Calculated properties

Calculations on trigonal H6InLiRu [P312, trigonal] with DFT-r2SCAN yield a static ε_r of 20.0.
Calculations on cubic LiPtTiTl [F-43m, cubic] with LMBJ yield a conduction-band effective mass of 2.60 m0.
With DFT-r2SCAN, we obtain for Ba2RuInO6 [Fm-3m] (remark: not the ground state) a volume of 13.9 Å^3/atom. Experiment gives Ba2RuInO6 (P-3m1) a volume of 14.34 Å³/atom (diffraction).
With DFT-r2SCAN, we obtain for hexagonal NNb [P-62m, hexagonal] (remark: doubtful: two programs disagree under PBEsol) an a-axis lattice constant of 5.227 Å.
With DFT-PBEsol, we obtain for orthorhombic O4Si3 [Pbam, orthorhombic] a volume of 10.0 Å^3/atom.
With DFT-HSE06, we obtain for orthorhombic FO2V [Imma, orthorhombic] (in the TaO2F lattice) a computed bandgap energy of 1.11 eV.
With PBEsol+D3(BJ), we obtain for Cs2CaCl4 [I4/mmm] a volume of 32.9 Å^3/atom.
Calculations on orthorhombic Al2As2InN [Imm2, orthorhombic] with PET-MAD-S 1.6 (machine-learned potential) yield an E_f of -0.58 eV/atom.
With r2SCAN+rVV10, we obtain for HfMoSe4 [C2/m] (remark: without LO-TO splitting) a highest phonon wavenumber at q = 0 (without LO–TO splitting) of 237 1/cm.
With DFT-r2SCAN, we obtain for tetragonal Ge2NiPd2Ru [P-4m2, tetragonal] (+1% uniaxial deformation along [001]) a volume of 14.4 Å^3/atom.
With DFT-PBEsol, we obtain for tetragonal AgAuIn2 [I4mm, tetragonal] a density of states within about 0.2 eV of the Fermi energy of 0.321 states/eV per atom, a Fermi velocity averaged over the Fermi surface of 10.01 10⁵ m/s, a G_VRH of 14.49 GPa, a Young's modulus (Voigt–Reuss–Hill average) of 40.59 GPa, a ħω_p (directional average) of 7.260 eV and an ab-plane unscreened plasma frequency of 7.347 eV.
With B3LYP, we obtain for monoclinic Li2O3Pt [C2/m, monoclinic] (+2.25% uniaxial deformation along [100]) a computed bandgap energy of 4.03 eV. Experimentally, unstrained Li2O3Pt (C2/m) has a band gap of 2.3 eV (UV-visible reflectance).
With TM, we obtain for orthorhombic FeSe2 (P = 4 GPa) a computed bandgap energy of 0.64 eV. As measured, FeSe2 (Pnnm) at ambient pressure has a band gap of 0.9 eV.
Calculations on Sc4CNO2 [I4/mmm] with DFT-r2SCAN yield a volume of 11.5 Å^3/atom.
With DFT (LDA), we obtain for monoclinic O3PdSr [C2/m, monoclinic] (under biaxial strain of +1% in the (010) plane) an energy difference ΔE with respect to the unstrained lattice of 1.912 meV/atom and an average in-plane stress (σ_xx + σ_yy)/2 (tensile > 0) of 2.340 GPa.
With HISS, we obtain for Ir5Co [P4/mmm] a magnetization M of 0.40 μB per atom.
With Stillinger-Weber (force field), we obtain for ZnTe [P3m1] a volume of 28.4 Å^3/atom. As measured, ZnTe (F-43m) has a volume of 28.22 Å³/atom (diffraction).
With PET-MAD-S 1.6 (machine-learned potential), we obtain for rhombohedral AuMg4Pd2Rh [R-3m, rhombohedral] (+2% uniaxial deformation along [0001]) (remark: without LO-TO splitting) a highest phonon wavenumber at q = 0 (without LO–TO splitting) of 292 1/cm.
Calculations on tetragonal AlGa2Ir3 [P4/mmm, tetragonal] with DFT-PBEsol (remark: doubtful: the average over energy may be far from the value at the Fermi level itself, and can even change the other way) yield a density of states within about 0.2 eV of the Fermi energy of 0.379 states/eV per atom.
Calculations on trigonal LaMgP2Pt2 [P-3m1, trigonal] with DFT-PBEsol yield a D_calc of 9.273 g cm⁻³, an average nearest-neighbor distance of 2.564 Å, an a-axis lattice constant of 4.075 Å, a unit-cell parameter c of 7.663 Å and a mean distance between the platinum site and the 7 closest atoms of 2.699 Å.
With DFT-HSE06, we obtain for arsenopyrite-type AsFeSe a volume of 15.4 Å^3/atom.
Calculations on La3AlO [Pm-3m] with SevenNet-l3i5 (machine-learned potential) yield a volume of 25.6 Å^3/atom.
Calculations on tetragonal CoCrNi2 [P4/mmm, tetragonal] with DFT-r2SCAN yield a lowest zone-center optical phonon frequency (negative if imaginary) of 213.1 1/cm.
With DFT-r2SCAN, we obtain for orthorhombic NO2SbSr [Ima2, orthorhombic] an a-axis lattice constant of 8.245 Å, a unit cell dimension b of 5.648 Å, a unit-cell parameter c of 5.642 Å, a D_calc of 6.457 g cm⁻³ and an average nearest-neighbor distance of 2.142 Å.